| compound | symmetry | system | method | remark | result | experiment |
|---|---|---|---|---|---|---|
| SrSnO3 | Imma | +1% biaxial strain in the (100) plane | rigid-ion Morse (force field) | - | cell volume per atom 14 Å3/atom | unstrained SrSnO3 (Pnma): volume 13.13 Å³/atom (diffraction) |
| tetragonal tantalum monophosphide | I4₁md | +1.6% strain along the [110] axis, no transverse cell relaxation | OFR2 | - | strain energy 5.379 meV atom⁻¹; stress along the uniaxial loading direction (positive for tension) 6.992 GPa | - |
| InAlO3 | R3c | - | DFT-PBEsol | - | Debye temperature derived from elastic moduli 619.8 K | - |
| tetragonal FeNi₅Al intermetallic | P4/mmm | - | TM | not the ground state | net spin moment 0.0 μ_B/atom | - |
| tetragonal RuRh₂In₃ intermetallic | P4/mmm | - | HLE17 | doubtful: the average over energy may be far from the value at the Fermi level itself, and can even change the other way | electronic DOS in a window of about ±0.4 eV centered on the Fermi energy 0.409 states/eV per atom | - |
| Ca2CoTeO6 | P21/c | spins alternating (001) planes | DFT-r2SCAN | - | density 5.124 g/cc; average nearest-neighbour interatomic distance 2.027 angstrom | - |
| WFe2Ni5 | I4/mmm | - | SCAN+rVV10 | - | net spin moment 0.7 μ_B/atom | - |
| monoclinic platinum disulphide | P2₁/c | - | DFT (LDA) | - | calculated minimum direct band gap 1.406 eV | - |
| tetragonal Pt₂CoRu₅Al₈ intermetallic | I4/mmm | -2% biaxial strain parallel to (100) | CHGNet 0.3.0 (machine-learned potential) | - | cell volume per atom 13 Å3/atom | - |
| rhombohedral cesium iridium fluoride CsIrF₆ | R3̄m | - | vdW-DF-C09 | - | net spin moment 0.2 μ_B/atom | - |
| monoclinic magnesium molybdenum nitride Mg₂MoN₃ | C2/c | - | DFT-HSE06 | - | E_form -0.7 eV atom⁻¹ | - |
| tetragonal FeMo intermetallic | P4/nmm | - | TM | not the ground state | electronic DOS in a window of about ±0.2 eV centered on the Fermi energy 0.851 states/eV per atom; mean carrier speed at the Fermi energy 3.167 10⁵ m/s; spin polarization around the Fermi energy 27.11 %; maximum local spin moment 2.332 μB | - |